crystal; symmetry; case; theory; remark; result; measured
TiFe2Co2Ni7; P-4m2, #115; using the MnFe2Co2Ni7 cell parameters; DFT-LDA; -; "density of states within about 0.4 eV of the Fermi level 0.933 states/eV per atom; spin polarisation near the Fermi level -30.76 %; largest spin moment on one atom 2.646 μB"; -
TiMoCN; R3m, #160; -; r²SCAN; -; volume 10.0 Å³/atom; -
MoTe2 (molybdenum ditelluride); -; two-dimensional (2D) nanosheet, in-plane εxx = εyy = -0.5%; GGA-PBE; -; ionization energy 4.82 eV; -
Ti5HfCN5; P3m1, #156; -; GFN1-xTB (tight binding); -; lowest optical phonon at the zone centre (negative if imaginary) 73.04 cm⁻¹; -
WTi2ReS8; P-6m2; -0.8% biaxial strain in the (0001) plane; PBE+D3(BJ); -; volume 17.4 Å³/atom; -
MnV2RuO6; R3, #146; -; r²SCAN; -; "density of states within about 0.2 eV of the Fermi level 0.466 states/eV per atom; spin polarisation near the Fermi level 100 %; largest spin moment on one atom 4.002 μB"; -
SiGe; P3m1; -2% uniaxial strain along [0001]; GFN1-xTB (tight binding); without LO-TO splitting; highest zone-center phonon frequency 436 cm-1; Si0.5Ge0.5 (diamond-type random alloy, Fd-3m): highest zone-centre phonon 490 cm⁻¹ (film, 300 K, Raman scattering)
Sn4S5Te2Se; -; two-dimensional (2D) nanosheet; GGA-PBEsol; doubtful; work function 5.17 eV; -
CuPt-ordered InGaP2; R3m, #160; -; PBE0; -; calculated smallest direct gap 2.205 eV; band gap 1.8 eV (CuPt-ordered, 298 K, spontaneously ordered sample, approximate value)
NaBiF2Br2; P4mm, #99; ε_biax = -1% in the (001) plane; WC; -; calculated band gap 1.33 eV; -
AuCu3-type ScIn3; Pm-3m; -; GGA-PBEsol; -; "longitudinal speed of sound in a polycrystal 3.733 km/s; transverse speed of sound in a polycrystal 1.925 km/s; elastic Debye temperature 228.8 K"; -
CrFe3O6; R3; +1% biaxial strain in the (0001) plane; GGA-PBEsol; -; largest spin moment on one atom 3.654 μB; -
Sr2TiNbO6; P4/mmm; -; SevenNet-0 (machine-learned potential); without LO-TO splitting; highest zone-center phonon frequency 638 cm-1; -
ZrMoC2; P4/mmm; +1.5% biaxial strain in the (001) plane, other dimensions held; DFT-LDA; -; "density of states within about 0.2 eV of the Fermi level 0.451 states/eV per atom; mean Fermi velocity 6.016 10⁵ m/s"; -
NaTiSSe; Pmm2, #25; -; SevenNet-0 (machine-learned potential); -; lowest optical phonon at the zone centre (negative if imaginary) 64.99 cm⁻¹; -
NbMoN2; P-3m1, #164; -; r²SCAN; doubtful: the cell's symmetry or starting geometry may have kept it from a lower structure; density of states within about 0.4 eV of the Fermi level 0.378 states/eV per atom; -
LaYO3 (lanthanum yttrium oxide); P3m1, #156; under uniaxial strain of +2% in the [0001] direction; HSE06@PBE; doubtful; calculated band gap 5.87 eV; -
YSc6InN8; Pmm2, #25; ε_biax = -0.75% in the (001) plane; GGA-PBE; -; volume 12.0 Å³/atom; -
Cs2AgBiIBr5; I4mm, #107; under an applied pressure of 6 GPa; GGA-PBEsol; -; change in volume -14.19 %; -
TiSi (titanium monosilicide); Cmmm, #65; under uniaxial strain of -1.6% in the [001] direction; DFT-LDA; doubtful; energy relative to the unstrained cell 2.121 meV/atom; -
Sr3NbTi2O9; P4/mmm, #123; -; SevenNet-l3i5 (machine-learned potential); -; formation energy -3.02 eV/atom; -
Pb2SnTiO6; P4mm, #99; P4mm before relaxation; GGA-PBEsol; -; volume 13.2 Å³/atom; -
SnI2; Pnma; -; rev-vdW-DF2; doubtful; mean electron effective mass 0.51 m_e; -
Cd2HgSe3; I-4m2; -; revPBE; -; volume 31.1 Å³/atom; -